WTi<sub>2</sub>V<sub>2</sub>C<sub>5</sub> (R3m), +0.8% biaxial strain in the (0001) plane by DFT (PBEsol) => DOS within ~0.2 eV of E<sub>F</sub> 0.344 states/eV per atom
Mn6RuPd (P-6m2), +1.5% biaxial strain in the (0001) plane by DFT (LDA) => DOS within ~0.2 eV of E<sub>F</sub> 1.107 states/eV per atom
Ca<sub>2</sub>GeO<sub>4</sub> (P2<sub>1</sub>/c), on the lattice of Ca2SiO4 by DFT (r2SCAN) => calculated smallest direct gap 4.884 eV
B3 ZnO by rSCAN => cell volume per atom 11.7 Å³/atom; vs measured: ZnO (P63mc): volume = 11.90 Å³/atom (293 K, diffraction)
FePtNi<sub>6</sub> (Pmm2) by EAM (force field) (remark: without LO-TO splitting) => highest phonon wavenumber at q = 0 (without LO–TO splitting) 307 1/cm
CsCl-type HgMn by DFT (PBEsol) => DOS within ~0.4 eV of E<sub>F</sub> 0.590 states/eV per atom, largest single-site spin moment (m<sub>max</sub>) 3.674 μ_B; vs measured: ordered moment = 3.7 μB (powder, for Mn, neutron diffraction)
Ga<sub>5</sub>AlN<sub>6</sub> (P3m1) by PET-OMAD-S (machine-learned potential) => cell volume per atom 11.2 Å³/atom
TiSiO<sub>4</sub> (I4<sub>1</sub>md) by DFT (PBEsol) (remark: without LO-TO splitting) => highest phonon wavenumber at q = 0 (without LO–TO splitting) 874 1/cm
TiWAl<sub>4</sub> (F222) by PET-OMat-S (machine-learned potential) => heat of formation -0.14 eV atom⁻¹
Cd<sub>3</sub>MnAs<sub>2</sub>I<sub>2</sub> (P3m1), spins ferromagnetic by DFT (PBEsol) => largest single-site spin moment (m<sub>max</sub>) 4.204 μ_B
WSiGe (P3<sub>2</sub>12) by DFT (PBEsol) (remark: without LO-TO splitting) => highest phonon wavenumber at q = 0 (without LO–TO splitting) 359 1/cm
BiIn<sub>3</sub>O<sub>6</sub> (R3), +2.4% biaxial strain in the (11-20) plane by PW91 (remark: doubtful) => reciprocal of the direction-averaged inverse hole effective mass 2.482 m_0